Simulation summary

monoclinic LaYTaNbO₈ (C2, No. 5) by MACE-MPA-0 (machine-learned potential) → Hill shear modulus 55.11 GPa, E_Hill 144.6 GPa, max. Γ phonon freq. (computed cell) 768.3 1/cm, energy relative to the composition-weighted average of LaYTa₂O₈ and LaYNb₂O₈ in their C2 forms 0.321 meV atom⁻¹, ν_H 0.312, polycrystalline longitudinal sound velocity 5.579 km/s
orthorhombic RuNi₂Al₃ (Cmmm, No. 65) by PET-OMat-S (machine-learned potential) → Hill shear modulus 80.29 GPa, E_Hill 208.2 GPa, ν_H 0.297, polycrystalline longitudinal sound velocity 6.487 km/s, polycrystalline transverse sound velocity 3.488 km/s, Debye temperature from elastic wave velocities 498.9 K
tetragonal molybdic anhydride (MoO₃) (P4/nmm, No. 129) by PBEsol (remark: doubtful) → Hill shear modulus 78.88 GPa, E_Hill 196.5 GPa, elastic tensor component C11 304.9 GPa, elastic tensor component C12 170.2 GPa, elastic tensor component C13 69.78 GPa, elastic tensor component C33 118.6 GPa
ScGaP2O8 (P-4) by SevenNet-l3i5 (machine-learned potential) → Hill shear modulus 14.09 GPa, E_Hill 33.76 GPa, max. Γ phonon freq. (computed cell) 1135 1/cm, ν_H 0.198, polycrystalline longitudinal sound velocity 4.000 km/s, polycrystalline transverse sound velocity 2.454 km/s
monoclinic Ta₂Br₅Cl₃ (Cm, No. 8) by PET-OMat-S+D3(BJ) (machine-learned potential) → Hill shear modulus 8.54 GPa, E_Hill 21.87 GPa, max. Γ phonon freq. (computed cell) 336.2 1/cm
InGa3Al2As2Sb4 (Cm) by MACE-MPA-0 (machine-learned potential) → Hill shear modulus 26.08 GPa, E_Hill 66.95 GPa, max. Γ phonon freq. (computed cell) 315.6 1/cm, energy relative to the composition-weighted average of Ga₂AlAsSb₂ and In₂AlAsSb₂ in their Cm forms 1.224 meV atom⁻¹, ν_H 0.283, Vickers hardness (empirical model) 3.939 GPa
orthorhombic SiC₃ (Imm2, No. 44) by Tersoff (force field) → Hill shear modulus 438.2 GPa, E_Hill 1059 GPa, ΔH_mix from the P63/mmc end members Si and C 70.00 meV atom⁻¹, ν_H 0.208, Vickers hardness (empirical model) 66.17 GPa, polycrystalline longitudinal sound velocity 19.39 km/s
monoclinic Cd₂Zn₈S₈TeSe (Pm, No. 6) by PET-MAD-S 1.6 (machine-learned potential) → Hill shear modulus 26.98 GPa, E_Hill 71.18 GPa, max. Γ phonon freq. (computed cell) 340.9 1/cm, energy relative to the composition-weighted average of CdZn₄S₄Te and CdZn₄S₄Se in their R3m forms 0.845 meV atom⁻¹
trigonal calcium zirconium trioxide (CaZrO₃) (P3m1, No. 156) by LDA → Hill shear modulus 48.30 GPa, E_Hill 131.5 GPa, elastic tensor component C11 266.1 GPa, elastic tensor component C12 182.2 GPa, elastic tensor component C13 103.2 GPa; vs observed: CaZrO3 (Pnma): Young's modulus 180 GPa (ceramic)
rhombohedral CdCoTe₂ (R3m, No. 160) by MACE-MPA-0 (machine-learned potential) (remark: not the ground state) → Hill shear modulus 12.14 GPa, E_Hill 32.54 GPa, elastic tensor component C11 51.84 GPa, elastic tensor component C12 24.77 GPa, elastic tensor component C13 20.16 GPa, elastic tensor component C33 74.67 GPa
thortveitite-type manganese(II) pyrovanadate by PET-OMat-S (machine-learned potential) (remark: not the ground state) → Hill shear modulus 29.42 GPa, E_Hill 80.13 GPa, ν_H 0.362, polycrystalline longitudinal sound velocity 6.085 km/s, polycrystalline transverse sound velocity 2.833 km/s, Debye temperature from elastic wave velocities 400.6 K
trigonal K₂Pb₂Si₂O₇ (P3̄, No. 147) by PBE → Hill shear modulus 21.35 GPa, E_Hill 54.32 GPa, elastic tensor component C11 97.33 GPa, elastic tensor component C12 37.67 GPa, elastic tensor component C13 13.10 GPa
orthorhombic PtCuSn₂ (Pnnm, No. 58) by PET-OMat-S (machine-learned potential) → Hill shear modulus 34.52 GPa, E_Hill 93.55 GPa
L12 Pd₃Pt by PBE → Hill shear modulus 51.58 GPa, E_Hill 141.8 GPa, ΔH_mix from the Fm3̄m end members Pd and Pt -22.94 meV atom⁻¹, ν_H 0.375, polycrystalline longitudinal sound velocity 4.303 km/s, polycrystalline transverse sound velocity 1.924 km/s
monoclinic Bi₄AsTeSe₃Br (Cm, No. 8) by PET-OMat-S+D3(BJ) (machine-learned potential) → Hill shear modulus 15.60 GPa, E_Hill 39.49 GPa, max. Γ phonon freq. (computed cell) 172.4 1/cm, energy relative to the composition-weighted average of Bi₄AsTe₄Br and Bi₄AsSe₄Br in their C2/m forms 3.525 meV atom⁻¹
Ga2Al3As2Sb3 (Cm) by PET-OMAD-S (machine-learned potential) → Hill shear modulus 30.32 GPa, E_Hill 76.64 GPa
monoclinic Hf₂S₃Se (Cm, No. 8) by MACE-MPA-0+D3(BJ) (machine-learned potential) → Hill shear modulus 25.70 GPa, E_Hill 63.83 GPa, ν_H 0.242
cubic Cd₈Te₆SeS (F4̄3m, No. 216) by Stillinger-Weber (force field) → Hill shear modulus 22.61 GPa, E_Hill 58.25 GPa, max. Γ phonon freq. (computed cell) 327.3 1/cm, energy relative to the composition-weighted average of Cd₄Te₃Se and Cd₄Te₃S in their P4̄3m forms 0.653 meV atom⁻¹, ν_H 0.288, polycrystalline longitudinal sound velocity 3.627 km/s
Al3InP4 (P-43m) by PET-OMat-S (machine-learned potential) → Hill shear modulus 41.84 GPa, E_Hill 105.9 GPa, energy relative to the composition-weighted average of AlP and InP in their F4̄3m forms 9.628 meV atom⁻¹, ν_H 0.265, Vickers hardness (empirical model) 6.318 GPa, polycrystalline longitudinal sound velocity 6.608 km/s
rhombohedral MgZnSnGeO₆ (R3, No. 146) by SevenNet-l3i5 (machine-learned potential) → Hill shear modulus 57.55 GPa, E_Hill 151.1 GPa, elastic tensor component C11 278.7 GPa, elastic tensor component C12 121.7 GPa, elastic tensor component C13 61.63 GPa, elastic tensor component C33 197.5 GPa
tetragonal PtNiGeSi (P4mm, No. 99) by PET-OMat-S (machine-learned potential) → Hill shear modulus 48.38 GPa, E_Hill 130.9 GPa
orthorhombic BaCaPb₂Ti₄O₁₂ (Amm2, No. 38) by PBE → Hill shear modulus 41.76 GPa, E_Hill 103.6 GPa, max. Γ phonon freq. (computed cell) 793.0 1/cm, energy relative to the composition-weighted average of BaPbTi₂O₆ and CaPbTi₂O₆ in their Pmm2 forms -0.984 meV atom⁻¹, ν_H 0.240, polycrystalline longitudinal sound velocity 4.560 km/s
monoclinic Lu₂TaNbO₈ (P2, No. 3) by MACE-MPA-0 (machine-learned potential) → Hill shear modulus 54.03 GPa, E_Hill 139.6 GPa, ν_H 0.292, polycrystalline longitudinal sound velocity 4.625 km/s, polycrystalline transverse sound velocity 2.507 km/s, Debye temperature from elastic wave velocities 362.8 K
face-centered cubic platinum by PET-MAD-S 1.6 (machine-learned potential) → Hill shear modulus 29.00 GPa, E_Hill 83.25 GPa, elastic tensor component C11 242.2 GPa, elastic tensor component C12 201.1 GPa, elastic tensor component C44 36.50 GPa, ν_H 0.435; vs observed: shear modulus 64 GPa (fcc), Young's modulus 165 GPa (fcc, 298 K, annealed), C11 346.7 GPa (cubic, single crystal), C12 250.7 GPa (single crystal, 300 K), C44 76.5 GPa (fcc), Poisson's ratio 0.39 (298 K)
tetragonal MnCuZn₂ (P4/mmm, No. 123) by SevenNet-l3i5 (machine-learned potential) → Hill shear modulus 32.36 GPa, E_Hill 88.14 GPa, elastic tensor component C11 161.6 GPa, elastic tensor component C12 55.00 GPa, elastic tensor component C13 97.72 GPa, elastic tensor component C33 135.7 GPa
tetragonal HfZr₄N₅ (I4/m, No. 87) by PET-OMat-S (machine-learned potential) → Hill shear modulus 130.4 GPa, E_Hill 331.2 GPa, elastic tensor component C11 458.9 GPa, elastic tensor component C12 145.2 GPa, elastic tensor component C13 115.3 GPa, elastic tensor component C33 492.4 GPa
orthorhombic Cr₅NbC₆ (Pmmm, No. 47) by PET-OMat-S (machine-learned potential) → Hill shear modulus 143.1 GPa, E_Hill 356.7 GPa, max. Γ phonon freq. (computed cell) 725.3 1/cm
Hf3C2N (Immm) by SevenNet-0 (machine-learned potential) → Hill shear modulus 136.0 GPa, E_Hill 345.5 GPa, ν_H 0.271, polycrystalline longitudinal sound velocity 5.781 km/s, polycrystalline transverse sound velocity 3.242 km/s, Debye temperature from elastic wave velocities 465.8 K
HfZrTi2S8 (P2) by SevenNet-l3i5 (machine-learned potential) → Hill shear modulus 34.01 GPa, E_Hill 88.72 GPa, max. Γ phonon freq. (computed cell) 375.3 1/cm, energy relative to the composition-weighted average of ZrTiS₄ and HfTiS₄ in their P21212 forms 0.118 meV atom⁻¹
monoclinic SnSi₇C₈ (Pm, No. 6) by MACE-MPA-0 (machine-learned potential) → Hill shear modulus 140.6 GPa, E_Hill 342.1 GPa, ν_H 0.216, Vickers hardness (empirical model) 21.23 GPa
cubic Sn₄TeSe₃ (Pm3̄m, No. 221) by PET-MAD-S 1.6 (machine-learned potential) → Hill shear modulus 23.86 GPa, E_Hill 60.95 GPa, ν_H 0.277, polycrystalline longitudinal sound velocity 3.576 km/s, polycrystalline transverse sound velocity 1.986 km/s, Debye temperature from elastic wave velocities 214.8 K
trigonal ZrTiVN₃ (P3m1, No. 156) by PET-OMat-S (machine-learned potential) → Hill shear modulus 126.8 GPa, E_Hill 324.3 GPa, elastic tensor component C11 383.8 GPa, elastic tensor component C12 137.2 GPa, elastic tensor component C13 194.4 GPa, elastic tensor component C33 388.8 GPa